According to PBEsol, CrPdNi4 (F-43m) (remark: not the ground state; without LO-TO splitting) has a top zone-centre optical mode of 441 1/cm. According to PBEsol, LiBaTlSb2 (I-4m2) has a bulk modulus of 35 GPa. According to PET-OMat-S (machine-learned potential), tetragonal ErRh2PtB (P4/mmm, no. 123) (remark: without LO-TO splitting) has a top zone-centre optical mode of 580 1/cm. At the r²SCAN+D3(BJ) level, Ta2O5 (Cmmm) (+1.5% shear strain between [001] and [100]) shows an energy relative to the unstrained structure of 0.649 meV atom⁻¹ and a shear stress σ_s of 1.010 GPa. According to HSE12s, tetragonal HfIrRhIn (I-4m2, no. 119) has a volume per atom of 16.6 A^3/atom. At the LAK level, Pb2Sn2HgSe5 (Cm) (remark: doubtful) shows an orientationally averaged effective hole mass (harmonic average) of 0.232 m0. At the HSE06 level, orthorhombic LiInSSe (I212121, no. 24) (-3% uniaxial strain along [100]) shows a calculated E_g^dir of 2.829 eV. According to AK13, tetragonal Cu2CaSiS4 (I-42m, no. 121) has a calculated energy band gap of 2.64 eV. At the LDA level, delta-AuSn shows a density of states within about 0.2 eV of the Fermi energy of 0.330 states/eV per atom and an average v_F of 11.38 10⁵ m/s. According to SevenNet-0 (machine-learned potential), orthorhombic Ir2CrGaO8 (Immm, no. 71) has a volume per atom of 10.8 A^3/atom. At the PET-OMAD-S (machine-learned potential) level, tetragonal Sn7Si (I-42m, no. 121) shows a wavenumber of the lowest-lying optical phonon at the Brillouin zone centre (negative if imaginary) of -63.61 1/cm. At the SevenNet-0 (machine-learned potential) level, tetragonal Nb8Mn (I4/mmm, no. 139) shows a volume per atom of 17.6 A^3/atom. At the PBEsol+D3(BJ) level, monoclinic CsRbNa2BrCl3 (Cm, no. 8) shows a volume per atom of 29.3 A^3/atom. At the r2SCAN level, tetragonal NbRuCu (I4mm, no. 107) shows a density of states within about 0.2 eV of the Fermi energy of 0.624 states/eV per atom, an average v_F of 2.089 10⁵ m/s, a direction-averaged Drude plasma frequency of 2.869 eV, an in-plane Drude plasma frequency of 2.738 eV, a Drude ħω_p (c-axis component) of 3.116 eV and a ρ × λ (directional average) of 22.85 10⁻¹⁶ Ω m². At the SOGGA11 level, monoclinic Sn5Se7 (C2/m, no. 12) shows a density of states within about 0.4 eV of the Fermi energy of 0.335 states/eV per atom. At the r2SCAN level, hexagonal ZrAs (zirconium monoarsenide) (P63/mmc, no. 194) (started as NiAs type) shows a heat of formation of -1.28 eV atom⁻¹. At the rev-vdW-DF2 level, tetragonal Zr2TiNbN4 (I4/mmm, no. 139) (remark: doubtful: it includes the strain energy of another functional's geometry) shows a heat of formation of -1.79 eV atom⁻¹. At the PET-OMat-S (machine-learned potential) level, Na2Mg2AsSb (P4mm) shows a second-order elastic constant C44 of 14.51 GPa, a Poisson's ratio (Voigt–Reuss–Hill average) of 0.257, a longitudinal sound velocity v_l (polycrystalline) of 4.089 km s⁻¹, an aggregate shear-wave velocity V_S of 2.337 km s⁻¹ and a Debye temperature Θ_D from the average sound velocity of 262.1 K. According to r2SCAN, monoclinic CdMg3ZnS2Te3 (Cm, no. 8) has an electron effective mass of 0.20 m0. According to PBEsol, tetragonal potassium azide (remark: without LO-TO splitting) has a top zone-centre optical mode of 2099 1/cm. Experiment gives it a highest zone-centre phonon of 2030 cm⁻¹ (powder, IR spectroscopy). According to PBEsol, tetragonal MgCdZn2S4 (I-42m, no. 121) has a bulk modulus of 68 GPa. According to PET-OMat-S (machine-learned potential), tetragonal LaNiGe2Sn (I4mm, no. 107) has a Voigt–Reuss–Hill shear modulus of 26.68 GPa, a Young's modulus (Voigt–Reuss–Hill average) of 71.93 GPa, a second-order elastic constant C11 of 111.5 GPa, a second-order elastic constant C12 of 73.04 GPa, a second-order elastic constant C13 of 56.08 GPa and a second-order elastic constant C33 of 117.8 GPa. According to LDA, tetragonal LaAg2Al2 (I4/mmm, no. 139) (+1.5% biaxial strain in the (110) plane) has a density of states within about 0.2 eV of the Fermi energy of 0.673 states/eV per atom, an energy relative to the unstrained structure of 3.220 meV atom⁻¹ and an average in-plane stress (tensile positive) of 1.691 GPa. At the r2SCAN level, tetragonal Ba2HfSe4 (I4/mmm, no. 139) shows an orientationally averaged effective hole mass (harmonic average) of 0.772 m0. According to DD-r²SCANH, tetragonal LiCd2AlSe4 (I-4, no. 82) (at 8 GPa) has a calculated E_g^dir of 3.673 eV. At the HSEsol level, monoclinic Sr3N2 (strontium nitride) (C2/m, no. 12) shows a calculated E_g^dir of 1.785 eV. At the PBEsol level, tetragonal HfRuTiSi2 (I-4m2, no. 119) (on the lattice of HfRuNiSi2) shows a mean nearest-neighbor separation of 2.376 Å and a mean distance between the titanium site and the 4 closest atoms of 2.347 Å. According to PET-OMAD-S (machine-learned potential), Mg2Hg5S7 (R3m) (remark: without LO-TO splitting) has a top zone-centre optical mode of 356 1/cm. According to r²SCAN+SOC, triclinic MnAsSe4 (P-1, no. 2) has a density of states within about 0.4 eV of the Fermi energy of 0.308 states/eV per atom, a largest local magnetic moment (spin contribution) of 3.161 μB and a largest absolute orbital contribution to an atom's magnetic moment of 0.023 μB. According to r²SCAN+D4, cubic CuBC4N4 (copper(I) tetracyanoborate) (P-43m, no. 215) (-4.5% uniaxial strain along [001]) has a wavenumber of the lowest-lying optical phonon at the Brillouin zone centre (negative if imaginary) of 73.55 1/cm, an average high-frequency dielectric constant of 3.151, a long-wavelength index of refraction (isotropic average) of 1.775 and a birefringence Δn (n_e − n_o) of -0.048. At the HSE06 level, tetragonal ScRh2PtB (P4/mmm, no. 123) (on the lattice of ScRh2NiB) shows a density of states within about 0.2 eV of the Fermi energy of 0.038 states/eV per atom. According to r2SCAN, monoclinic ReWCr10 (C2/m, no. 12) (remark: doubtful) has a heat of formation of 0.08 eV atom⁻¹.